First-principles data

Calculations on rhombohedral sodium yttrium sulfide (NaYS2) (No. 166) with DFT-r2SCAN yield a volume per atom of 22.6 Å^3/atom. When NaYS2 (R-3m) is measured, the volume is 22.49 Å³/atom (302 K, diffraction).

With DFT-r2SCAN, we obtain for La4LuS4Cl (R-3m) (no spin) a volume per atom of 24.1 Å^3/atom.

With DFT-r2SCAN, we obtain for tetragonal CdMgCs (No. 121) a volume per atom of 41.8 Å^3/atom.

Calculations on hexagonal MoTa3N4 (No. 187) with DFT-PBE yield a volume per atom of 10.7 Å^3/atom.

With DFT-r2SCAN, we obtain for tetragonal HgTcTi2 (No. 123) a volume per atom of 16.6 Å^3/atom.

With DFT-PBE, we obtain for TiS (Pm-3m) a volume per atom of 14.2 Å^3/atom. In experiments on TiS (R-3m), the volume is 14.86 Å³/atom (diffraction).

Calculations on tetragonal Ir4Cr3O14 (No. 136) with r2SCAN+U yield a volume per atom of 10.3 Å^3/atom.

With DFT-r2SCAN, we obtain for hexagonal Au3Ca7 (No. 186) a volume per atom of 31.2 Å^3/atom. In the lab, Au3Ca7 (Pbca) shows a volume of 31.17 Å³/atom (diffraction).

Calculations on cubic lithium fluoride (LiF) (No. 223) with DFT-HSE06 yield a volume per atom of 12.3 Å^3/atom. Measurements on LiF (Fm-3m) find a volume of 8.17 Å³/atom (diffraction).

With r2SCAN+U, we obtain for tetragonal FeMnCoO4 (No. 91) a volume per atom of 10.6 Å^3/atom.

With DFT-PBE, we obtain for orthorhombic Co5EuP3 (No. 63) a volume per atom of 13.0 Å^3/atom.

Calculations on orthorhombic VCuRb2Se4 (No. 70) with r2SCAN+rVV10 yield a volume per atom of 28.7 Å^3/atom.